Measurements on unstrained ZnSe (zinc blende, F-43m) find a highest zone-centre phonon of 205 cm⁻¹ (powder, 300 K, Raman scattering). wurtzite zinc selenide (+1% uniaxial strain along [0001], other dimensions held) was studied in DFT-PBEsol (remark: without LO-TO splitting), where its top zone-centre optical mode equals 210 cm^-1.